When the (111) face of vacancy-ordered double perovskite cesium hexaiodozirconate (d_slab = 13.3 Å) is calculated with MACE-MPA-0 (machine-learned potential), the surface energy is 0.02 J/m².
When the (10-10) face of NiAs-type nickel bismuthide (d_slab = 14.5 Å) is calculated with MACE-MPA-0 (machine-learned potential), the surface energy is 0.70 J/m².
We ran PBE+D3 on AlGa2PAs2 (P1) and found that its electron effective mass is 0.13 electron masses.
Experiment gives FeGa3 (P42/mnm) a = 6.265, c = 6.559 Å (295 K, X-ray powder diffraction). We ran DFT-PBE on FeGa3 (P42/mnm) and found that its lattice constant a is 6.281 Å, its lattice constant c is 6.581 Å, its density is 6.780 g/cm³, its mean distance to the nearest neighbour is 2.386 Å and its shortest distance between two atoms is 2.371 Å.
We ran DFT-PBEsol on the (110) surface of antifluorite K2PtCl6 (Fm-3m) (10.3 Å film) and found that its ionization energy is 6.87 eV.
When a neutral P_As center (site 1 of 2) in Ga3PAs2 (P3m1) (biaxial ε∥ = -0.75% in (0001) ({111} in cubic indices), 24 atoms/cell, μi from the pure elements) is calculated with DFT-PBE, the formation energy is -0.18 eV.
We ran DFT (LDA) on a 2D form of AsI3 (arsenous iodide) and found that its ionization energy is 6.33 eV.
We ran PBE+D3(BJ) on a 2D form of WSSe (Pm) (1-layer slab) and found that its formation energy is -0.64 eV per atom.
When the (10-10) face of Ge3Si (P63mc) (d_slab = 3.5 Å, hydrogen termination) is calculated with DFT (LDA), the electron affinity is 3.52 eV.
When a neutral Pt-on-Br antisite in PtPBr (P3m1) (27-atom cell) is calculated with PBE+rVV10L, the density of states within about 0.4 eV of the Fermi level is 0.184 states/eV per atom.
We ran SevenNet-l3i5 (machine-learned potential) on S substituting for As (next to 4 In) in In3Ga3P4As2 (P3m1) (1 in 6) and found that its substitution energy is -0.71 eV.
When a neutral In-on-Ga antisite in In3GaTeSe3 (P3m1) (32-atom cell) is calculated with HSE06@PBE, the calculated widest gap near the Fermi level is 0.887 eV and the calculated gap between filled and empty levels is 0.887 eV.
When the (11-20) surface of rhombohedral BiAlO3 (R3c) (5.4 Å film) is calculated with DFT-PBEsol (remark: doubtful: it includes the strain energy of another functional's geometry), the surface energy is 1.00 J/m².
Experiment gives bulk BN (zincblende, F-43m) a band gap of 6.4 eV (300 K, indirect). We ran HSE06@PBE on the (110) face of c-boron nitride (d_slab = 12.8 Å) and found that its calculated band gap is 3.99 eV.
In the lab, Co (Fm-3m) shows a mean surface energy of 1.95 J/m² (solid at melting point). When the (111) face of face-centered cubic cobalt metal (d_slab = 6.1 Å) is calculated with revPBE (remark: doubtful: it includes the strain energy of another functional's geometry), the surface energy is 1.96 J/m².
When CdSe (F-43m) is measured, the Young's modulus is 53 GPa (film, on GaSb (211)B substrate, nanoindentation). When CdSe (P63mc) is measured, the shear modulus is 15.3 GPa. When zinc-blende CdSe (F-43m) is calculated with DFT-PBE, the shear modulus (Hill average) is 14.93 GPa, the Young's modulus (Hill average) is 40.35 GPa, the elastic constant C11 is 56.77 GPa, the elastic constant C12 is 39.42 GPa and the elastic constant C44 is 21.47 GPa.